r2SCAN+D3(BJ) predicts that InGa3Tl4Se8 (space group P3m1) (+1% biaxial strain in the (0001) plane) has a strain normal to the (0001) plane of -0.799 %.
MS2 gives TiPt4Al3 (space group P4/mmm) a formation energy of -0.97 eV/atom.
EAM (force field) gives CoPt (space group P-3m1) (+1% biaxial strain in the (0001) plane) a volume of 13.1 Å³/atom. When unstrained CoPt (P4/mmm) is measured, the volume is 13.34 Å³/atom (diffraction).
B3LYP gives C20H10N4S2 (space group P-1) (at 1 GPa) a calculated band gap of 1.48 eV.